DFT results

We ran vdW-DF on tetragonal ReO2 and found that its volume per atom is 11.2 Å³ per atom. Experiment gives ReO2 (Pbcn) a volume of 10.41 Å³/atom (diffraction). We ran DFT-PBE on strontium nitride (Sr2N) [R-3m, #166] and found that its volume per atom is 29.8 Å³ per atom. When chalcopyrite CuInSe2 (under biaxial strain of +1% in the (110) plane, other dimensions fixed) is calculated with PET-OMAD-S (machine-learned potential), the strain energy is 2.021 meV atom⁻¹ and the mean biaxial stress (tension positive) is 1.310 GPa. We ran DFT-PBE on ordered In0.5Al0.5P [P3m1, #156] (using the InGaP2 cell parameters) and found that its hole effective mass m_h* harmonically averaged over directions is 0.271 m_e. When cubic perovskite CaRuO3 (using the SrRuO3 cell parameters) is calculated with DFT-PBE, the mean nearest-neighbour (NN) spacing is 2.146 Å and the average distance from the Ca site to its 12 nearest neighbors is 2.803 Å. When calcium iron aluminum silicide (Ca3Fe2AlSi3) [P6_3/mmc, #194] is calculated with DFT-PBE, the lattice constant a is 4.081 Å and the c-axis length is 25.91 Å. We ran PBE+D3(BJ) on tungsten vanadium selenide (WVSe4) [P-6m2, #187] (using the WMoSe4 cell parameters) and found that its mean nearest-neighbour (NN) spacing is 2.508 Å and its average distance from the V site to its 6 nearest neighbors is 2.481 Å. When barium titanium telluride (BaTiTe3) [P6_3/mmc, #194] (+1% (0001) biaxial strain) is calculated with DFT-PBE, the volume per atom is 32.8 Å³ per atom. When ordered Ga0.75Al0.25N [Pmc2_1, #26] (+1.5% strain applied along the [100] axis) is calculated with GFN1-xTB (tight binding), the strain energy is 1.289 meV atom⁻¹ and the uniaxial tensile stress (negative in compression) is 2.144 GPa. We ran PET-OMAD-S (machine-learned potential) on AgSrAs [P42/mmc] and found that its second-order elastic constant C44 is 4.50 GPa. When InAl5N6 [P3m1] (-1.6% biaxial strain in the (0001) plane) is calculated with DFT (LDA), the computed E_g is 1.44 eV. We ran PBE+D3(BJ) on GeS2-II and found that its lattice constant a is 5.437 Å, its c-axis length is 9.295 Å, its density ρ is 3.306 g cm⁻³, its mean nearest-neighbour (NN) spacing is 2.238 Å and its smallest separation between any germanium atom and another atom is 2.238 Å. In the lab, GeS2 (I-42d) shows a = 5.48, c = 9.14 Å (II). In the lab, GeS2 (orthorhombic, Fdd2) shows a density of 2.94 g/cm³ (single crystal). When ordered Sn0.2Si0.8C [R3m, #160] (+4.5% (0001) biaxial strain) is calculated with GFN1-xTB (tight binding), the volume per atom is 12.5 Å³ per atom. When GaAl2PAs2 [P3m1, #156] (+1% (0001) biaxial strain) is calculated with DFT-PBEsol, the computed E_g is 1.26 eV. We ran PET-MAD-S 1.6+D3(BJ) (machine-learned potential) on YSbI6 [R3, #146] and found that its G_H is 6.38 GPa, its Hill-averaged Young's modulus is 15.93 GPa, its second-order elastic constant C11 is 25.34 GPa, its second-order elastic constant C12 is 7.35 GPa, its second-order elastic constant C13 is 4.61 GPa and its second-order elastic constant C33 is 15.11 GPa. We ran MACE-MPA-0+D3(BJ) (machine-learned potential) on potassium niobium sulfide (KNbS3) [R3m, #160] (remark: without LO-TO splitting) and found that its maximum zone-center phonon frequency (no LO-TO splitting) is 373 cm^-1.